Simulation summary

According to GFN1-xTB (tight binding), body-centered cubic wolfram (-0.75% biaxial strain in the (110) plane) has a volume of 16.9 Å³/atom. As measured, unstrained W (Im-3m) has a volume of 15.85 Å³/atom (diffraction).
According to PBE+D3(BJ), CuInF₄ (C2/m, No. 12) (-0.8% biaxial strain in the (001) plane) has a volume of 14.3 Å³/atom.